Computed values

Task: estimate the r²SCAN result for Ca$_{3}$Au$_{4}$Cd (#229).
Answer: heat of formation -0.7 eV/atom

Task: estimate the r²SCAN+rVV10 result for Cs2Tl4Se3 (P-1).
Answer: bulk modulus 17 GPa

Task: estimate the HSE result for RbGeBr$_{3}$ (#19).
Answer: computed bandgap 3.7 eV
When RbGeBr3 (perovskite) is measured, the band gap is 2.74 eV.

Task: estimate the HSE result for SnSeS (#156).
Answer: computed smallest valence-to-conduction band separation at the same k-point 2.18 eV

Task: estimate the r²SCAN+U result for TlVBr3 (P63/mmc).
Answer: computed bandgap 2.7 eV

Task: estimate the r²SCAN+U+rVV10 result for Li$_{3}$V$_{2}$Mo$_{4}$O$_{11}$ (#12).
Answer: net magnetization 0.0 μB/atom

Q: What does r²SCAN give for CuFe$_{2}$O$_{4}$ (#82)?
A: The heat of formation is -1.3 eV/atom.
Experimentally, CuFe2O4 (phase not stated) has a formation enthalpy of -230.69 kcal/mol (single crystal, 298 K).

Q: What does r²SCAN give for Y3Cu2BeAl3 (P-62m)?
A: The density ρ is 4.76 g cm⁻³, the E$_{hull}$ (compound itself excluded from the hull) is 23 meV/atom, the atomization energy per atom is 4.29 eV/atom and the N(E$_{F}$) is 0.34 per eV per atom.

Q: What does r²SCAN+rVV10 give for LiBa$_{2}$AuSb$_{2}$ (#59)?
A: The V/N is 31 Å³ per atom.

Task: estimate the r²SCAN+U+rVV10 result for Mn$_{2}$RuBr$_{7}$ (#12).
Answer: heat of formation -0.9 eV/atom

Q: What does GGA-PBE give for ErPd2In (Fm-3m)?
A: The V/N is 19 Å³ per atom.
As measured, it has a volume of 18.63 Å³/atom (diffraction).

Q: What does r²SCAN give for VMn2FeB (Cmcm)?
A: The largest site-resolved magnetic moment is 3.55 Bohr magnetons, the volume magnetization μ$_{0M}$ is 0.00 T, the modulus of the electron spin polarization P(E$_{F}$) is 0.0 % and the lowest energy among non-FM spin configurations, referenced to FM is -196 meV per magnetic atom.

Task: estimate the HSE result for Hg$_{3}$Cl$_{2}$ (#205).
Answer: computed bandgap 3.2 eV

Task: estimate the GGA-PBE result for ErNiSn (#189) (remark: 4f moments left out).
Answer: net magnetization 0.0 μB/atom

Task: estimate the r²SCAN+U, with Yb³⁺ and U = 5 eV result for YbBi$_{2}$O$_{4}$Cl (#123) (U: 5, valence: 3).
Answer: top of the occupied 4f states (r2SCAN+U) -3.4 eV and lowest-lying empty 4f level position calculated with r2SCAN + Hubbard U 2.7 eV

Task: estimate the r²SCAN+rVV10 result for CsTi$_{2}$O$_{3}$N (#2).
Answer: bulk modulus 86 GPa

Q: What does r²SCAN give for Cs$_{2}$NiO$_{3}$ (#63)?
A: The computed smallest valence-to-conduction band separation at the same k-point is 0.57 eV.

Task: estimate the r²SCAN result for GdIr4Zn (Cmmm).
Answer: net magnetization 1.1 μB/atom

Q: What does r²SCAN give for LiMnRhO$_{4}$ (#74)?
A: The largest site-resolved magnetic moment is 2.56 Bohr magnetons, the volume magnetization μ$_{0M}$ is 0.00 T and the lowest energy among non-FM spin configurations, referenced to FM is -2 meV per magnetic atom.

Q: What does r²SCAN give for SrNiPd$_{4}$Sb$_{3}$ (#63)?
A: The density ρ is 8.43 g cm⁻³, the E$_{hull}$ (compound itself excluded from the hull) is 35 meV/atom, the atomization energy per atom is 3.96 eV/atom and the N(E$_{F}$) is 0.41 per eV per atom.

Task: estimate the r²SCAN+rVV10 result for KYTi$_{2}$Te$_{6}$ (#162).
Answer: V/N 35 Å³ per atom

Task: estimate the r²SCAN result for NaLi$_{5}$B$_{2}$N$_{4}$ (#63).
Answer: V/N 10 Å³ per atom

Task: estimate the r²SCAN+rVV10 result for TlAlF$_{4}$ (#140).
Answer: heat of formation -3.3 eV/atom

Q: What does HSE give for Na$_{3}$Ni$_{2}$SbO$_{6}$ (#12)?
A: The computed bandgap is 4.1 eV.

Q: What does HSE give for PbAu$_{2}$O$_{4}$ (#88)?
A: The computed smallest valence-to-conduction band separation at the same k-point is 2.11 eV.

Task: estimate the r²SCAN result for RbAu2TaTe4 (P2).
Answer: computed bandgap 0.9 eV

Q: What does GGA-PBE give for hexagonal antiperovskite Ba$_{3}$BiN?
A: The V/N is 35 Å³ per atom.

Q: What does r²SCAN+rVV10 give for NaTiF$_{4}$ (#14)?
A: The density ρ is 3.14 g cm⁻³, the E$_{hull}$ (compound itself excluded from the hull) is -24 meV/atom and the atomization energy per atom is 5.10 eV/atom.

Task: estimate the HSE06+D3 result for LuBiO$_{2}$Se (#63).
Answer: heat of formation -2.1 eV/atom

Q: What does r²SCAN+rVV10 give for SrBi$_{2}$S$_{4}$ (#62)?
A: The V/N is 26 Å³ per atom.

Task: estimate the r²SCAN+rVV10 result for Li11Sb2N7 (P1).
Answer: heat of formation -0.5 eV/atom

Task: estimate the r²SCAN result for PbBi$_{3}$O$_{8}$ (#5).
Answer: largest site-resolved magnetic moment 0.12 Bohr magnetons, volume magnetization μ$_{0M}$ 0.07 T and lowest energy among non-FM spin configurations, referenced to FM 7 meV per magnetic atom